{"compound": "As2Se3", "space_group": "P-3m1, trigonal", "method": "HSE06+D3(BJ)", "mean atomic volume [Å^3/atom]": 21.9, "experiment": "As2Se3 (P21/c): volume 25.62 Å³/atom (diffraction)"}
{"compound": "Zn4Mg2S2TeSe3", "space_group": "C2, monoclinic", "method": "SevenNet-l3i5+D3(BJ) (machine-learned potential)", "mean atomic volume [Å^3/atom]": 23.5}
{"compound": "Ti-Fe-Zn compound Ti4FeZn", "space_group": "P4/mmm, tetragonal", "method": "DFT-HSE06", "mean atomic volume [Å^3/atom]": 15.1}
{"compound": "Ag2GeSeTe2", "space_group": "Cmc21, orthorhombic", "method": "DFT-PBEsol", "mean atomic volume [Å^3/atom]": 28.4}
{"compound": "Li3AlGa2O6 (lithium aluminum gallium oxide)", "space_group": "C2/m, monoclinic", "method": "MACE-MPA-0 (machine-learned potential)", "mean atomic volume [Å^3/atom]": 8.8}
{"compound": "CuPN2", "space_group": "I-42d", "system": "-3.6% uniaxial strain along [001]", "method": "DFT-r2SCAN", "mean atomic volume [Å^3/atom]": 9.5}
{"compound": "3R-MoSe2", "space_group": "R3m, rhombohedral", "system": "biaxially strained by -1.2% in the (0001) plane", "method": "vdW-DF-cx", "mean atomic volume [Å^3/atom]": 20.1}
{"compound": "BiCa2SbO6", "space_group": "R3, rhombohedral", "method": "r2SCAN+D4", "mean atomic volume [Å^3/atom]": 14.1}
{"compound": "ZrV2N3", "space_group": "P4/nmm", "method": "DFT-r2SCAN", "mean atomic volume [Å^3/atom]": 10.0}
{"compound": "ordered Sn0.25Ge0.75S0.5Se0.5", "space_group": "R3m, rhombohedral", "system": "biaxially strained by -0.5% in the (0001) plane", "method": "DFT-PBEsol", "mean atomic volume [Å^3/atom]": 21.6}
{"compound": "Mg2BeS3 (magnesium beryllium sulfide)", "space_group": "Cc, monoclinic", "method": "r2SCAN-L", "mean atomic volume [Å^3/atom]": 19.3}
{"compound": "ZnSiPSb", "space_group": "Cc, monoclinic", "method": "MACE-MPA-0 (machine-learned potential)", "mean atomic volume [Å^3/atom]": 23.4}